La2GaN3 [C2/c] was studied in an optimally tuned hybrid with spin-orbit coupling, where its calculated band gap equals 2.60 eV.
Within DFT-r2SCAN, intermetallic Sr₄Au₇Sn₉ [P-4m2] is found to have a calculated band gap of 0.00 eV.
Within DFT-HSE06, gallium aluminum arsenide (Ga₂AlAs₃) [I-4m2] is found to have a calculated band gap of 1.82 eV.
Within r2SCANh, Sr₇Cu₁₆VSi₈Se₃₂ [P1] is found to have a calculated band gap of 2.00 eV.
Within r2SCAN+rVV10, potassium tin arsenide (KSnAs) [P6₃mc] is found to have a calculated band gap of 0.73 eV. Measurements on KSnAs (P63mc) find an optical gap of 0.65 eV (from a Tauc plot for an indirect gap, at an unstated temperature, by diffuse reflectance).
gallium aluminum telluride (Ga₂AlTe₃) [C2/m] was studied in vdW-DF3-opt2, where its calculated band gap equals 1.01 eV.
Within DFT-HSE06, CuGaSnSe4 [I-4] is found to have a calculated band gap of 1.41 eV. Measurements on CuGaSnSe4 (tetragonal) find a band gap of 1.42 eV.
Ag₁₆CdBe₇Si₈Te₃₂ [I-4] was studied in HSEsol, where its calculated band gap equals 1.66 eV.
BiSbTe₂ [P3m1] was studied in DFT-HSE06, where its calculated band gap equals 0.00 eV.
Within DFT-r2SCAN, La3Pd20Si6 [Fm-3m] is found to have a calculated band gap of 0.00 eV.
Within DFT-HSE06, TiGe₂O₆ [C2/c] is found to have a calculated band gap of 5.21 eV.
barium tungsten nitride (BaWN₃) [P2₁/c] was studied in DFT-HSE06, where its calculated band gap equals 2.35 eV.